Simulation summary

Bi₃AgNa₂S₆ (C2/m), +0.5% biaxial strain in the (001) plane by PET-MAD-S 1.6 (machine-learned potential) => volume 23.5 Å3/atom
ordered Mg₀.₅Zn₀.₅GeO₃ (R3), +4.5% biaxial strain in the (0001) plane by SevenNet-0 (machine-learned potential) => volume 10.8 Å3/atom
AlGaP2 (P3m1), +1% biaxial strain in the (0001) plane by PET-MAD-S 1.6 (machine-learned potential) => volume 20.8 Å3/atom
CsRbPb2Cl6 (P4/mmm) by PBE => volume 37.9 Å3/atom
rock-salt PbTe by PET-OMAD-S (machine-learned potential) => volume 33.4 Å3/atom; vs experiment: volume = 33.73 Å³/atom (diffraction)
SnZrPb₂O₆ (P4mm) by revPBE => volume 15.1 Å3/atom
B₃P₂As (I-4m2), -0.5% uniaxial strain along [100] by PBEsol => volume 12.2 Å3/atom
InB4Ge (Pmmm) by PBE => volume 11.2 Å3/atom
bcc Ag by GFN1-xTB (tight binding) => volume 19.0 Å3/atom; vs experiment: Ag (Fm-3m): volume = 16.87 Å³/atom (diffraction)
PdBa₂O₃ (Immm), -1.5% biaxial strain in the (001) plane by PBEsol => volume 16.9 Å3/atom; vs experiment: unstrained PdBa2O3 (Immm): volume = 17.39 Å³/atom (diffraction)
rock-salt ZrC by rSCAN => volume 13.0 Å3/atom; vs experiment: volume = 12.98 Å³/atom (298 K, diffraction)
NbHfCN (P4/mmm) by PET-OMAD-S (machine-learned potential) => volume 11.3 Å3/atom
CdMgPI (P3m1), -1% biaxial strain in the (0001) plane by PBE+D3(BJ) => volume 30.1 Å3/atom
Al₂YLaO₆ (I-42m) by PBE => volume 10.8 Å3/atom
ordered CdTe₀.₇₅Se₀.₂₅ (P-43m) by Stillinger-Weber (force field) => volume 32.3 Å3/atom
WC-type MoN (P-6m2), -2% biaxial strain in the (10-10) plane by PBE => volume 9.9 Å3/atom; vs experiment: unstrained MoN (P63mc): volume = 10.01 Å³/atom (diffraction)